When Zr3WN6 in Cmc21 is calculated with r2SCAN, the electronic part of the relative permittivity at the r²SCAN level is 8.76.
When the (0001) surface of FeAlTeO6 in P-31c is calculated with r2SCAN+U, the IP is 8.6 eV.
When Sb₂Se in No. 164 is calculated with r2SCAN+rVV10, the volume per atom is 29 Å^3/atom.
When W₂Ag₂O₇ in No. 2 is calculated with HSE06, the calculated band-gap energy is 2.9 eV.
When NbGe₂ in No. 180 is calculated with isotropic Eliashberg theory in r2SCAN, the superconducting critical temperature T_c (isotropic Migdal–Eliashberg, r2SCAN) is 5.8 K. As measured, it has a superconducting temperature of 2 K (roughly, by heat capacity, on a single crystal).
When the AlIn₃Sb₄ (110) surface in No. 215 is calculated with r2SCAN, the γ_surf is 0.5 J/m².
We ran G0W0 from r2SCAN (with r2SCAN's spin-orbit coupling added) on Zn₅Te₄Se in No. 82 and found that its calculated direct bandgap E_g,dir (G0W0 with SOC) is 2.18 eV and its calculated difference between the direct and fundamental band gaps (G0W0+SOC) is 0.00 eV.
We ran r2SCAN+rVV10 on HoAsO₄ in No. 88 (remark: 4f moments left out) and found that its magnetization M is 0.0 Bohr magnetons per atom.
We ran r2SCAN on InCdAgS₃ in No. 8 and found that its r2SCAN electron-phonon coupling constant λ at a doping of 0.1 holes per atom is 0.18, its ω_log (r2SCAN, 0.1 holes/atom) is 8.2 meV, its anisotropic T_c at a doping of 0.1 holes per atom (r2SCAN) is 0.0 K and its superconducting T_c at 0.1 holes/atom (r2SCAN) is 0.0 K.
We ran Boltzmann equation in r2SCAN on MgSO₃ in No. 148 and found that its fraction of the phonon thermal conductivity carried by interband tunneling at 300 K (r2SCAN BTE) is 13.02 %, its κ_L,max/κ_L,min at 300 K (r2SCAN, BTE) is 1.29, its smallest principal value of the lattice thermal conductivity tensor at 300 K from the Boltzmann transport equation with r²SCAN is 4.00 W/m·K, its ⟨Γ/ω⟩ (phonon BTE, r2SCAN, 300 K) is 2.00 % and its Tr(κ_L)/3 (r2SCAN, T = 300 K) is 4.39 W/m·K.
When SnSr₂O₄ in No. 138 is calculated with r2SCAN, the volume per atom is 15 Å^3/atom.
We ran Boltzmann equation in PET-MAD, on a structure that the potential relaxed and DFT didn't on SnO₂ in No. 60 (temperature: 300, grain: 20) and found that its MLIP-BTE ⟨κ_lat⟩ at 300 K is 27.71 W/m·K, its maximum directional lattice thermal conductivity κ_lat at T = 300 K (BTE with MLIP force constants) is 31.12 W/m·K, its LTC in the most thermally resistive direction at 300 K from the phonon Boltzmann equation with MLIP force constants is 24.49 W/m·K, its ratio of largest to smallest principal lattice thermal conductivity at 300 K from the phonon Boltzmann equation with a machine-learnt potential is 1.27, its average isotopically pure lattice thermal conductivity at 300 K (BTE, machine-learning potential) is 28.81 W/m·K and its average fractional linewidth Γ/ω at T = 300 K from the phonon BTE with an ML potential is 0.69 %. Experiment gives SnO2 (P42/mnm) a thermal conductivity of 30.3 W/(m K) (ceramic, 311 K, 98% SnO2, bulk density 6.62 g/cm3).
We ran r2SCAN0, of the electrons alone, at long wavelengths on Lu₂BaO₄ in No. 62 and found that its optical anisotropy Δn is 0.026 and its real part of the refractive index is 1.930.
We ran r2SCAN+rVV10 on SrPdTeO6 in P312 and found that its a-axis lattice thermal conductivity at 300 K (r2SCAN, phonon BTE) is 12.31 W/m·K, its lattice thermal conductivity along the b axis at 300 K (BTE, r2SCAN) is 12.31 W/m·K, its c-axis κ_lat at 300 K from first-principles Boltzmann transport (r²SCAN) is 5.03 W/m·K, its phonon mean-free-path at a normalised accumulated thermal conductivity of 0.5 at 300 K (Peierls–Boltzmann equation, r²SCAN) is 34.1 nm, its mean κ_lat at 300 K with no phonon–isotope scattering (r2SCAN phonon BTE) is 10.04 W/m·K and its four-phonon scattering fraction for heat-carrying modes at 300 K from the Boltzmann transport equation with r2SCAN is 4.4 %.
When AgGd₂KS₄ in No. 63 is calculated with r2SCAN, the G-modulus is 28 GPa and the Young's modulus is 71 GPa.
We ran HSE06 on kesterite SnZnAg₂Te₄ (temperature: 120) and found that its lattice thermal conductivity along the c axis at 120 K (BTE, HSE06) is 5.55 W/m·K.